Computed values

According to HSE06+D3, CFN (P4/nmm) has a theoretical direct band gap of 7.305 eV.
According to RS-DDH, C7H11NO5 (No. 2) (+2% uniaxial strain along [010], other dimensions held) has a theoretical direct band gap of 5.636 eV.
According to DFT-HSE06, Na2FeC5N6H4O3 (No. 58) (-3% biaxial strain in the (001) plane, other dimensions held) has a theoretical direct band gap of 4.029 eV and a directionally averaged hole effective mass (harmonic mean) of 3.968 m₀. Experiment gives unstrained Na2FeC5N6H4O3 (Pnnm) an optical gap of 2.45 eV (single crystal, along a, 100 K, polarized absorption).
At the HSE12 level, TeS2 (No. 92) shows a theoretical direct band gap of 2.183 eV and a median optical excitation energy of 3.999 eV.
According to rSCAN, strontium palladium bromide (SrPdBr6) (No. 148) (+2% uniaxial strain along [1-100]) has a theoretical direct band gap of 1.040 eV.
At the DFT-HSE06 level, Rb3VSeTe3 (No. 160) (on the lattice of Rb3NbSeTe3) shows a theoretical direct band gap of 1.625 eV and a directionally averaged hole effective mass (harmonic mean) of 0.933 m₀.
According to HSE06@PBE, TlPbI2Br (No. 47) (at 1.5 GPa) has a theoretical direct band gap of 1.801 eV.
At the revPBE0 level, NiPbH6 (R-3m) shows a theoretical direct band gap of 3.936 eV.